Simulation summary

| Formula | Symmetry | System | lab value | Method | Remark | Result |
|---|---|---|---|---|---|---|
| SrPbCu2As2 | P-3m1 | on the lattice of SrCaCu2As2 | - | WC | - | average DOS within approximately ±0.2 eV of the Fermi level 0.167 states/eV per atom |
| tetragonal Al1 Co5 Ga4 | P4/mmm, No. 123 | - | - | HSE06 hybrid DFT | without LO-TO splitting | highest Γ-point phonon frequency 393 cm^-1 |
| monoclinic Bi1 N6 Nb2 | C2/m, No. 12 | - | - | DFT (PBEsol) | - | lowest optical phonon frequency at Γ (imaginary shown as negative) -284.3 cm^-1 |
| hexagonal Cr1 P2 | P6_3/mmc, No. 194 | - | - | B3LYP | - | volume 14.7 Å³ per atom |
| Li3Zn | Fm-3m | - | - | PET-OMAD-S (machine-learned potential) | - | bulk modulus B 25 GPa |
| tetragonal O4 Ti1 V1 | I4_1md, No. 109 | +2% strain along [100], no Poisson relaxation | - | DFT (PBEsol) | - | average DOS within approximately ±0.4 eV of the Fermi level 0.337 states/eV per atom; spin polarization ratio near the Fermi energy 80.10 %; maximum spin magnetic moment on a single atom 1.019 Bohr magnetons; ΔE vs. the undeformed cell 4.731 meV/atom; σ (uniaxial, tension positive) 7.765 GPa |
| cubic Kr | Fm-3m, No. 225 | external pressure of 8 GPa | Kr (solid, Fm-3m) at ambient pressure: refractive index 1.367 (at 589 nm, 67 K) | r2SCAN meta-GGA | - | strong-absorption edge at α = 10 × 10⁴ cm⁻¹ 9.611 eV; reflectivity at 589 nm 6.099 %; index of refraction at 589 nm 1.656; extinction coefficient at 589 nm 0.000; index of refraction at 193 nm 1.801; extinction coefficient at 193 nm 0.000 |
| tetragonal Fe2 Si2 U1 | I4/mmm, No. 139 | +0.75% (001) biaxial strain | - | DFT (PBEsol) | - | volume 14.1 Å³ per atom |
| triclinic C6H2B2Cl2O4 | P-1, No. 2 | external pressure of 4 GPa | C6H2B2Cl2O4 (P-1) at ambient pressure: volume 13.04 Å³/atom (100 K, diffraction) | vdW-DF2 | - | volume 11.2 Å³ per atom |
| tetragonal Al2 Cu1 Y1 Zn1 | I4mm, No. 107 | - | - | DFT (PBEsol) | - | formation energy per atom -0.45 eV atom⁻¹ |
| trigonal Mo3 S6 Sn1 Te2 | P3m1, No. 156 | - | - | LAK | - | theoretical VBM–CBM gap 0.00 eV |
| orthorhombic Cl2 O1 Ru1 | Immm, No. 71 | - | - | HSE06+D3(BJ) | - | theoretical VBM–CBM gap 0.00 eV |
| triclinic C7H5NO5 | P-1, No. 2 | +0.75% (001) biaxial strain | - | r2SCAN+D3(BJ) | - | electron effective mass 3.54 m_e |
| orthorhombic Ba3 Cu1 | Cmmm, No. 65 | - | - | r2SCAN meta-GGA | - | volume 54.3 Å³ per atom |
| orthorhombic Al1 Co1 Ru1 | Pmm2, No. 25 | - | - | DFT (PBEsol) | not the ground state | reflectivity at 589 nm 64.24 %; index of refraction at 589 nm 3.490; extinction coefficient at 589 nm 4.345; index of refraction at 193 nm 1.492; extinction coefficient at 193 nm 2.043 |
| Na4Y2ScInTe8 | C2/m | - | - | r2SCAN meta-GGA | - | volume 30.8 Å³ per atom |
| MoRu2B4 | Immm | - | - | SevenNet-l3i5 (machine-learned potential) | - | volume 9.4 Å³ per atom |
| monoclinic Ge1 Mo2 Se6 | C2/m, No. 12 | - | - | rev-vdW-DF2 | - | volume 21.9 Å³ per atom |
| Hf2TiSiC4 | P3m1 | P3m1 order with 10% unlike pairs | - | HSE06 hybrid DFT | - | formation energy per atom -0.27 eV atom⁻¹ |
| triclinic C10H14O4Pt | P-1, No. 2 | - | - | r2SCAN+rVV10 | - | lowest optical phonon frequency at Γ (imaginary shown as negative) 59.62 cm^-1 |
| cubic Ge1 Sb1 Ta6 | Pm-3, No. 200 | - | - | OFR2 | - | formation energy per atom -0.13 eV atom⁻¹ |
| rhombohedral Mn1 Pt7 | R-3m, No. 166 | - | - | DFT (PBEsol) | doubtful | average DOS within approximately ±0.4 eV of the Fermi level 1.050 states/eV per atom |
| triclinic B3 C1 Co2 Gd2 | P1, No. 1 | external pressure of 6 GPa | - | r2SCAN meta-GGA | - | volume 12.8 Å³ per atom |
| tetragonal In5 La1 Mn1 | P4/mmm, No. 123 | +1% (100) biaxial strain | - | DFT (PBEsol) | - | average DOS within approximately ±0.2 eV of the Fermi level 0.628 states/eV per atom; spin polarization ratio near the Fermi energy -28.51 %; maximum spin magnetic moment on a single atom 2.883 Bohr magnetons; ΔE vs. the undeformed cell 1.508 meV/atom; average in-plane normal stress (+ tensile, − compressive) 1.270 GPa |
| orthorhombic C2 W2 Zr1 | Immm, No. 71 | - | - | PET-MAD-S 1.6 (machine-learned potential) | - | lowest optical phonon frequency at Γ (imaginary shown as negative) 145.3 cm^-1 |
| cubic Ge2 O6 Pb1 Sr1 | Fm-3m, No. 225 | +1.5% strain along [111], no Poisson relaxation | - | HSE06 hybrid DFT | - | theoretical smallest direct gap 1.669 eV; ΔE vs. the undeformed cell 2.813 meV/atom; σ (uniaxial, tension positive) 5.800 GPa |
| monoclinic Ca2 Cd1 I2 O2 | C2/m, No. 12 | - | - | DFT-LDA | without LO-TO splitting | highest Γ-point phonon frequency 534 cm^-1 |
| orthorhombic Au1 Mg1 Rb1 Te2 | Cmme, No. 67 | - | - | HSE06 hybrid DFT | - | theoretical VBM–CBM gap 2.84 eV |
| TiAl3-type VPt3 | - | +1.2% (001) biaxial strain | unstrained VPt3 (I4/mmm): saturation moment per atom 0.025 μB (4.2 K, high-field magnetization to 150 kOe) | DFT (PBEsol) | - | net spin moment 0.09 μB per atom |
| tetragonal Ag2 Cr1 Pd9 | P4/mmm, No. 123 | magnetic moments reversed on every other (001) plane | - | MVS | - | average DOS within approximately ±0.4 eV of the Fermi level 1.102 states/eV per atom; maximum spin magnetic moment on a single atom 3.528 Bohr magnetons |
| trigonal Mg3 Rh2 | P-3m1, No. 164 | - | - | MACE-MPA-0 (machine-learned potential) | - | formation energy per atom -0.31 eV atom⁻¹ |
| CrAl3 | I4/mmm | - | - | DFT (PBEsol) | - | bulk modulus B 117 GPa |